S-phase MgCuAl2: calculated and measured properties

Volume. Calculations give 16.5 Å³/atom with MACE-MPA-0 (machine-learned potential), 16.28 Å³/atom with PBE+D3, 16.15 Å³/atom with PET-OMAD-S (machine-learned potential), 16.2 Å³/atom with DFT (PBEsol), 16.51 Å³/atom with PET-OMat-S (machine-learned potential), 16.21 Å³/atom with DFT (r2SCAN), 16.67 Å³/atom with DFT (PBE) and 16.18 Å³/atom with PET-MAD-S 1.6 (machine-learned potential). Measurements give 16.55 Å³/atom (diffraction).

Formation energy. Calculations give -0.167 eV/atom with PBE+D3, -0.174 eV/atom with MACE-MPA-0 (machine-learned potential), -0.185 eV/atom with DFT (PBEsol), -0.188 eV/atom with DFT (PBE), -0.181 eV/atom with PET-OMat-S (machine-learned potential), -0.185 eV/atom with PET-MAD-S 1.6 (machine-learned potential), -0.192 eV/atom with DFT (r2SCAN) and -0.19 eV/atom with the RPA on formation and cohesion (on PBEsol's orbitals). In the lab it is -63.3 kJ/mol, or -0.164 eV per atom (formation enthalpy) and -63.22 kJ/mol, or -0.1638 eV/atom (formation enthalpy).